Simulation summary

Crystal & Symmetry & experiment & Theory & Volume [Å3/atom] \\
\hline
Dy5B2C5 & P4/ncc & - & r2SCAN & 14.8 \\
V3Ru5 & Pbam & - & r2SCAN & 13.4 \\
Y4AuPTe2 & P2/m & - & r2SCAN+rVV10 & 26.6 \\
Sc2CoCu & P4/mmm & - & r2SCAN & 16.4 \\
Sr3Ca13 & Amm2 & - & r2SCAN & 45.5 \\
LaAl3Br12 & P3_121 & - & r2SCAN+rVV10 & 35.4 \\
Na2CuHgCl6 & P1 & - & r2SCAN+U+rVV10 & 23.7 \\
PbCdInCl5 & C2/c & - & r2SCAN+rVV10 & 31.3 \\
MnV2Te4 & C2/m & - & r2SCAN & 25.2 \\
Li4Sc3SbS8 & R-3m & - & r2SCAN & 18.6 \\
Ba3FeS5 & Pnma & volume = 27.94 Å³/atom (diffraction) & r2SCAN+rVV10 & 26.7 \\
Li4MnSbO6 & C2 & - & r2SCAN+U & 9.3 \\
TlBiSiS4 & P21/c & - & r2SCAN+rVV10 & 25.1 \\
MnZn5 & P4/mmm & - & r2SCAN & 14.0 \\
C10H13ClN4O3 & P-1 & - & r2SCAN+rVV10 & 8.7 \\
Y4Ge3S12 & R3c & - & r2SCAN & 21.7 \\
SrCa3Zn & P2_1/m & - & r2SCAN & 39.6 \\
La3YFe4O12 & Pm & - & r2SCAN+U & 12.0 \\
MoCrIr2 & P4/mmm & - & r2SCAN & 14.2 \\
TbMnGe & Pnma & - & r2SCAN & 20.1 \\
C16H12O2S & P-1 & - & r2SCAN+rVV10 & 9.7 \\
C3H3O3N2Br & P2_1/m & - & r2SCAN+rVV10 & 11.4 \\
Na2SnO3 & C2/c & - & r2SCAN & 12.0 \\
Rb6SnBr8 & R-3 & - & r2SCAN+rVV10 & 37.9 \\
Cu3AsTe4 & I-42m & - & r2SCAN+rVV10 & 26.1 \\
HfMn & Fd-3m & - & r2SCAN & 17.6 \\
Ta2Cu3Ge & P6_3/mmc & - & r2SCAN & 13.8 \\
La8Rh5Cu & I-4 & - & r2SCAN & 26.3 \\
CaNbRh & P4/nmm & - & r2SCAN+rVV10 & 21.2 \\
BaNpNbO6 & P-31c & - & r2SCAN & 16.8 \\
La2Cu2P3 & C2/m & - & r2SCAN & 20.3 \\
K2TiTe2Se & P-1 & - & r2SCAN+rVV10 & 35.8 \\